Calculated properties

HSE06 run on monoclinic ScIn2GaN4 [#12], biaxially strained by +3% in the (010) plane finished: theoretical smallest direct gap = 1.839 eV
r2SCAN run on NaGaTe2 [P-3m1], on the lattice of NaInTe2 finished: theoretical smallest direct gap = 0.587 eV
PBEsol+D3(BJ) run on HgTl2PbBr4 [C2/m], -2.25% biaxial strain in the (010) plane finished: theoretical smallest direct gap = 2.038 eV
HSE06 run on chalcopyrite copper indium disulfide finished: theoretical smallest direct gap = 1.201 eV [expt.: band gap = 1.53 eV (chalcopyrite, single crystal, 300 K, spectroscopic ellipsometry)]
LDA run on rhombohedral Al4P2AsSb [#160], external pressure of 2 GPa (remark: doubtful: the gap is so narrow that the bands may be crossed or inverted) finished: theoretical smallest direct gap = 0.743 eV
r2SCAN0 run on AuCuAl2Se4 [I-4], +3.38% shear strain between [100] and [001] finished: theoretical smallest direct gap = 2.656 eV
HSE06 run on MgCd5Se6 [C222] finished: theoretical smallest direct gap = 1.827 eV
PBEsol+D3(BJ) run on In3Al2P3As2 [Imm2] finished: theoretical smallest direct gap = 1.161 eV
r2SCAN run on orthorhombic aluminum(III) oxide [#36] finished: theoretical smallest direct gap = 4.964 eV [expt.: Al2O3 (α, R-3c): band gap = 8.8 eV (direct)]
CAM-B3LYP run on stannite-type AZTS, biaxially strained by +1.5% in the (001) plane finished: theoretical smallest direct gap = 4.022 eV, energy relative to the unstrained cell = 2.187 meV/atom, mean in-plane stress, positive in tension = 0.982 GPa
HSE06+D3(BJ) run on rhombohedral In3GaSe4 [#160], +1.6% [11-20] uniaxial strain, lateral dimensions fixed finished: theoretical smallest direct gap = 0.969 eV, energy relative to the unstrained cell = 1.699 meV/atom, uniaxial stress, positive in tension = 1.244 GPa
HSE06 run on tetragonal BeCdO2 [#122] finished: theoretical smallest direct gap = 3.003 eV
HSE06 run on Sn3O4 [Pbam], on the lattice of Pb3O4 finished: theoretical smallest direct gap = 2.328 eV
DD-r2SCANH run on LaScF6 [Fm-3m], on the lattice of LaGaF6 finished: theoretical smallest direct gap = 12.90 eV
MS-PBEl run on cubic Sn6SiO8 [#216], +3.38% [110]/[001] shear strain finished: theoretical smallest direct gap = 2.017 eV
HSE06 run on rhombohedral KHBr2 [#166] finished: theoretical smallest direct gap = 5.601 eV
r2SCAN run on Cs2ZrSe3 [Cmcm] finished: theoretical smallest direct gap = 1.756 eV
HSE06 run on Ag2SnSeTe2 [Cmc21] finished: theoretical smallest direct gap = 0.604 eV
TASK run on orthorhombic BaMg2SeS2 [#71], -1.5% [001] uniaxial strain finished: theoretical smallest direct gap = 3.392 eV
r2SCAN run on rhombohedral Lu2YAlO6 [#148], same cell size and shape as La2YAlO6 finished: theoretical smallest direct gap = 4.289 eV
HSE06 run on monoclinic MgCu2GeSeTe3 [#8] finished: theoretical smallest direct gap = 1.016 eV, hole mass (harmonic mean over directions) = 0.278 m_e
r2SCAN run on tetragonal Mg4ZnO5 [#139], external pressure of 12 GPa finished: theoretical smallest direct gap = 5.051 eV
DD-PBE0 run on trigonal SrSbAsO6 [#149], same cell size and shape as BaSbAsO6 finished: theoretical smallest direct gap = 6.157 eV
DD-RSH-CAM run on rhombohedral Ga3Al2As2Sb3 [#160] finished: theoretical smallest direct gap = 0.856 eV
HSE06@PBE run on trigonal MgCd2S3 [#156], biaxially strained by +1.2% in the (0001) plane finished: theoretical smallest direct gap = 2.529 eV
HISS run on orthorhombic perovskite strontium zirconium trioxide [#62], +2.25% [010]/[100] shear strain finished: theoretical smallest direct gap = 6.159 eV
sX-LDA run on tetragonal B2CS [#122] finished: theoretical smallest direct gap = 1.850 eV
evGW@r2SCAN run on trigonal ScAlN2 [#156], -2.25% [11-20] uniaxial strain, lateral dimensions fixed finished: theoretical smallest direct gap = 5.112 eV
HSE06 run on trigonal Cd2STe [#156] finished: theoretical smallest direct gap = 0.884 eV
AM05+SOC run on monoclinic Na2LaBiSe4 [#10] finished: theoretical smallest direct gap = 1.498 eV
HSE06 run on cubic VMnAl2 [#216], -1% [110] uniaxial strain finished: theoretical smallest direct gap = 0.673 eV, energy relative to the unstrained cell = 0.342 meV/atom, uniaxial stress, positive in tension = -0.892 GPa
M11 run on HfPbO4 [I-4m2], on the lattice of HfSnO4 finished: theoretical smallest direct gap = 9.110 eV